{"formula": "tetragonal Cs2SrH4", "sg": "I4/mmm", "xc": "PET-MAD-S 1.6+D3(BJ) (machine-learned potential)", "volume per atom [Å³ per atom]": 25.7}
{"formula": "monoclinic Mo3S2SeTe3", "sg": "Cm", "case": "under 2 GPa", "xc": "PET-OMAD-S+D3(BJ) (machine-learned potential)", "volume per atom [Å³ per atom]": 19.3}
{"formula": "rhombohedral CdY4Zn2Al", "sg": "R-3m", "xc": "HSE06 hybrid DFT", "volume per atom [Å³ per atom]": 24.1}
{"formula": "Sc4AsSb2Bi", "sg": "P2/m", "xc": "HSE06 hybrid DFT", "volume per atom [Å³ per atom]": 24.4}
{"formula": "monoclinic CsHS", "sg": "P2_1/m", "xc": "HSEsol", "volume per atom [Å³ per atom]": 29.7}
{"formula": "Al4N3P", "sg": "P-43m", "case": "at 4 GPa", "xc": "r2SCAN meta-GGA", "volume per atom [Å³ per atom]": 12.3}
{"formula": "cubic MnIn", "sg": "Pm-3m", "xc": "HISS", "remark": "not the ground state", "volume per atom [Å³ per atom]": 21.3}
{"formula": "Ge2SeTe", "sg": "R-3m", "xc": "r²SCAN0", "volume per atom [Å³ per atom]": 24.1}
{"formula": "tetragonal SnSe2", "sg": "I-42d", "xc": "PET-OMat-S (machine-learned potential)", "volume per atom [Å³ per atom]": 34.5, "experiment": "SnSe2 (P-3m1): volume 25.74 Å³/atom (diffraction)"}
{"formula": "Ga7N3Sb3As", "sg": "P1", "xc": "HSE06 hybrid DFT", "volume per atom [Å³ per atom]": 18.9}
{"formula": "MgSiO3 perovskite", "xc": "rigid-ion Morse (force field)", "volume per atom [Å³ per atom]": 8.7, "experiment": "volume 8.14 Å³/atom (298 K, diffraction)"}
{"formula": "V2Al", "sg": "I4/mmm", "xc": "r²SCAN+D3(BJ)", "volume per atom [Å³ per atom]": 13.8}
{"formula": "monoclinic Sc3Br2ClI6", "sg": "Cm", "xc": "HSE06+D3(BJ)", "volume per atom [Å³ per atom]": 39.7}
{"formula": "chalcopyrite CdSiP2", "xc": "r²SCAN+D3(BJ)-ATM", "volume per atom [Å³ per atom]": 21.0}
{"formula": "orthorhombic W3S8O", "sg": "Cmmm", "xc": "vdW-DF-cx", "volume per atom [Å³ per atom]": 26.1}
{"formula": "orthorhombic In2AlBAs4", "sg": "Amm2", "xc": "PET-OMAD-S (machine-learned potential)", "volume per atom [Å³ per atom]": 22.8}